Calculated properties

With HSE06, we obtain for KNaO (space group P4/nmm) a calculated band gap of 3.95 eV.
With HSE06, we obtain for Mn₂MgAs₂ (space group P3̄m1) a calculated band gap of 1.50 eV.
Calculations on CuTi₂Sb₃ (space group P4̄m2) with r²SCAN yield a calculated band gap of 0.00 eV.
Calculations on DyLiS₂ (space group P3̄m1) with HSE06 (remark: 4f levels left out) yield a calculated band gap of 2.72 eV.
Calculations on ZrTiO₄ (zirconium titanate) (space group P2/c) with HSE06 yield a calculated band gap of 4.44 eV. As measured, ZrTiO4 (alloy, Pbcn) has a band gap of 3.65 eV (diffuse reflectance at room temperature).
Calculations on Sb₂O₃ (antimony trioxide) (space group Ama2) with r2SCAN+rVV10 yield a calculated band gap of 3.47 eV. In the lab, Sb2O3 (senarmontite, Fd-3m) shows a band gap of 4.2 eV.
Calculations on PtSiSb (space group P2₁3) with GGA-PBE yield a calculated band gap of 0.00 eV.
Calculations on Ga3Al2As5 (space group C2) with HSE06 yield a calculated band gap of 1.97 eV. Experimentally, Al0.40Ga0.60As (alloy, F-43m) has a band gap of 1.92 eV (film, 296 K, band-edge photoluminescence peak energy, composition by AES).
Calculations on SnK₂I₆ (space group Fm3̄m) with HSE06 yield a calculated band gap of 0.64 eV.
Calculations on IrLaBa₂O₆ (space group C2/m) with HSE06 yield a calculated band gap of 1.30 eV.
Calculations on IrNiSr₂O₆ (space group R3̄) with r2SCAN+U yield a calculated band gap of 0.85 eV.
With r²SCAN, we obtain for In₃Zr (space group I4/mmm) a calculated band gap of 0.00 eV.
With r²SCAN, we obtain for Ta₃Ba₂NaO₁₀ (space group I4̄m2) a calculated band gap of 2.47 eV.
With r²SCAN, we obtain for Mg₂BaLi₂Ge₂ (space group R3̄m) a calculated band gap of 0.00 eV.
With HSE06, we obtain for 4H-lead iodide a calculated band gap of 2.92 eV. Experiment gives PbI2 (P63mc) a band gap of 2.44 eV (nanostructure, 27 nm, band-edge photoluminescence peak wavelength).
Calculations on Ba2SrWO6 (space group I4/m) with r²SCAN yield a calculated band gap of 3.39 eV.
With HSE06, we obtain for Cr₃KO₈ (space group C2/m) a calculated band gap of 3.04 eV.
Calculations on W₂HfB₆ (space group P6₃/mmc) with r²SCAN yield a calculated band gap of 0.00 eV.
With GGA-PBE, we obtain for HfZnF₆ (space group Fm3̄m) a calculated band gap of 6.18 eV.
With r²SCAN, we obtain for RbNaSn2 (space group P21/c) a calculated band gap of 1.01 eV.
Calculations on ZnNiGe (space group P4/mbm) with r²SCAN yield a calculated band gap of 0.00 eV.
With HSE06, we obtain for Na₂K₃Se₄I (space group P6₃/mmc) a calculated band gap of 1.88 eV.
Calculations on Ba₁₀N₅BrCl₄ (space group R3̄m) with HSE06 yield a calculated band gap of 1.90 eV.
With HSE06, we obtain for MgBeSi2N4 (space group Pmn21) a calculated band gap of 5.90 eV.
Calculations on WO₃ (tungsten trioxide) (space group Pnma) with HSE06 yield a calculated band gap of 2.60 eV. Experimentally, WO3 (P21/c) has a band gap of 2.8 eV (n-type).
With HSE06, we obtain for IrPtSbTe₂ (space group Pna2₁) a calculated band gap of 0.00 eV.
Calculations on TaAg₃S₄ (space group Pmn2₁) with HSE06 yield a calculated band gap of 2.41 eV.
With HSE06, we obtain for LaLuO₃ (lanthanum lutetium oxide) (space group R3c) a calculated band gap of 5.80 eV. In the lab, LaLuO3 (Pnma) shows an optical gap of 5.6 eV (at an unstated temperature, on a single crystal).
With DD-RSH-CAM, we obtain for Al(N₃)₃ (aluminum azide) (space group R3̄) a calculated band gap of 7.45 eV.
Calculations on ZnRbP (space group P6₃/mmc) with HSEsol yield a calculated band gap of 1.43 eV.
With r²SCAN, we obtain for Ga₂PtTe₄ (space group P3̄m1) a calculated band gap of 0.63 eV.
Calculations on MgBaAsH (space group Pmn2₁) with HSE06 yield a calculated band gap of 2.26 eV.